Q: What does PET-OMat-S (machine-learned potential) give for AuLi2 [Immm]?
A: The V/N is 15.4 Å³ per atom.

Task: estimate the rev-vdW-DF2 result for HfZr2STe5 [Cm] (under biaxial strain of +0.5% in the (001) plane).
Answer: V/N 29.3 Å³ per atom

Q: What does PET-MAD-S 1.6 (machine-learned potential) give for HfZn3Ga3 [R-3m]?
A: The V/N is 17.8 Å³ per atom.

Task: estimate the SevenNet-0 (machine-learned potential) result for Nb6C5N [P-31m].
Answer: V/N 11.4 Å³ per atom

Task: estimate the HSE06+D3 result for SeO2 [P212121] (at 3 GPa).
Answer: V/N 13.4 Å³ per atom
As measured, SeO2 (P42/mbc) at ambient pressure has a volume of 14.65 Å³/atom (173 K, diffraction).

Q: What does MACE-MPA-0 (machine-learned potential) give for ordered PbS0.2Te0.8 [Imm2]?
A: The V/N is 34.2 Å³ per atom.

Task: estimate the r2SCAN result for Ag2O3 [Fdd2].
Answer: V/N 12.5 Å³ per atom
Experiment gives it a volume of 12.36 Å³/atom (diffraction).

Q: What does PBEsol give for Ti2MoCN2 [I4mm] (under an applied pressure of 8 GPa)?
A: The V/N is 9.4 Å³ per atom.